Computed values

ordered In$_{0.5}$Al$_{0.25}$Ga$_{0.25}$As$_{0.5}$Sb$_{0.5}$ (Pm) / PBE / volume 29.8 Å³/atom
LiBC (P6$_{3}$/mmc) / PBE / lattice constant a 2.749 Å / lattice constant c 7.023 Å; vs measured: a = 2.75, c = 7.054 Å (Rietveld refinement of powder diffraction)
cubic CoGe, In atom occupying a Ge lattice site, on 1 of 16 sublattice sites / PET-OMat-S (machine-learned potential) / substitution energy 0.96 eV
K2BiSbF12 (Cmmm) / PBEsol / volume 17.3 Å³/atom
(010)-oriented ordered Al$_{0.5}$Ga$_{0.5}$P$_{0.5}$As$_{0.25}$Sb$_{0.25}$ surface (Cm), thickness t = 6.0 Å / HSE06@PBE (remark: doubtful: the step to a band edge, which was taken from another method's bands, may not hold here) / ionization energy 5.54 eV
barium copper nickel arsenide BaCuNiAs$_{2}$ (I$\bar{4}$m2), (100) slab, thickness t = 4.2 Å / PBE / surface energy 0.59 J/m2
4H-SnS$_{2}$, 2D slab, layer count 2 / r²SCAN+D3(BJ) / ionization energy 7.04 eV; vs measured: SnS2 (P-3m1): ionisation energy = 6.44 eV (single crystal, 300 K, slight surface contamination, possible band bending, XPS)
yttrium indium nitride Y$_{2}$InN$_{3}$ (I4/mmm), neutral antisite Y on the In sublattice, pure-element reservoirs, 30-atom supercell / PBEsol / formation energy -4.10 eV
4H-Ge (P63/mmc), (0001) surface, 13.3 Å film, hydrogen-capped / PBE / ionization energy 4.36 eV
(110)-oriented intermetallic TiAuCu$_{2}$ surface (P4/mmm), thickness t = 6.7 Å / BLYP / density of states within about 0.2 eV of the Fermi level 0.834 states/eV per atom / spin polarisation near the Fermi level 36.32 % / largest spin moment on one atom 0.762 μB
ordered Ge$_{0.5}$Si$_{0.5}$O$_{2}$ (P$\bar{4}$2$_{1}$m) / PBE / volume 8.8 Å³/atom
(110)-oriented ordered WGe$_{0.5}$Si$_{1.5}$ surface (P4mm), thickness t = 4.6 Å / rev-vdW-DF2 / calculated band gap 0.00 eV